DFT results

pyrochlore Lu2Ti2O7 (Fd-3m, no. 227) by PBEsol -> ν_VRH 0.280, longitudinal sound velocity vl (polycrystalline) 6.799 km s⁻¹, speed of sound (shear waves, polycrystal) 3.759 km s⁻¹, θD from elastic constants 556.7 K
SiO2 (C2/c, no. 15), -1.6% biaxial strain in the (010) plane by PBE -> lattice constant a 8.809 Å, lattice constant b 4.972 Å, lattice parameter c 8.834 Å, theoretical density 2.226 g/cm3, average distance from each atom to its closest neighbor 1.629 Å, shortest center-to-vertex distance in the O coordination polyhedron 1.622 Å [lab value: unstrained SiO2 (hexagonal quartz-like): density 2.65 g/cm³]
CsCl (Pm-3m, no. 221) by PBE (remark: without LO-TO splitting) -> highest-frequency Γ mode without LO–TO splitting 75 cm⁻¹ [lab value: CsCl (Pm-3m): highest zone-centre phonon 101 cm⁻¹ (film, far-infrared transmission)]
reidite (ZrSiO4) by r²SCAN -> computed minimum direct band gap 4.891 eV
HfTiO4 (P-3m1) by PBE+D3(BJ) -> volume per atom 13 Å3/atom
YScPb (I4/mmm, no. 139), on the lattice of YScGe by PBE -> average distance from each atom to its closest neighbor 2.974 Å, mean bond length between the Pb site and its 9 nearest neighbours 3.016 Å
RhPt2Pd2Au3 (P2/m), -3% biaxial strain in the (001) plane by PBE (remark: doubtful) -> DOS within ~0.2 eV of EF 1.228 states/eV per atom, largest local magnetic moment (spin contribution) 0.000 μ_B
antifluorite K2Se, +3% biaxial strain in the (001) plane by PBEsol (remark: doubtful) -> hole conductivity effective mass (directional harmonic mean) 2.921 m₀
cubic perovskite CaTiO3 by PBEsol -> ΔEf -3.2 eV per atom [lab value: CaTiO3 (Pnma): formation enthalpy -1661 kJ/mol, or -3.442 eV/atom (298 K, Kubaschewski's thermochemical tables)]
Ga3P2Sb (P3m1) by revTPSS (remark: doubtful: it includes the strain energy of another functional's geometry) -> ΔEf -0.2 eV per atom
TlLi2CuS2 (P-6m2, no. 187) by PBEsol -> volume per atom 18 Å3/atom
AlInN2 (Pm, no. 6) by PBEsol -> mean bond length between the Al site and its 6 nearest neighbours 2.112 Å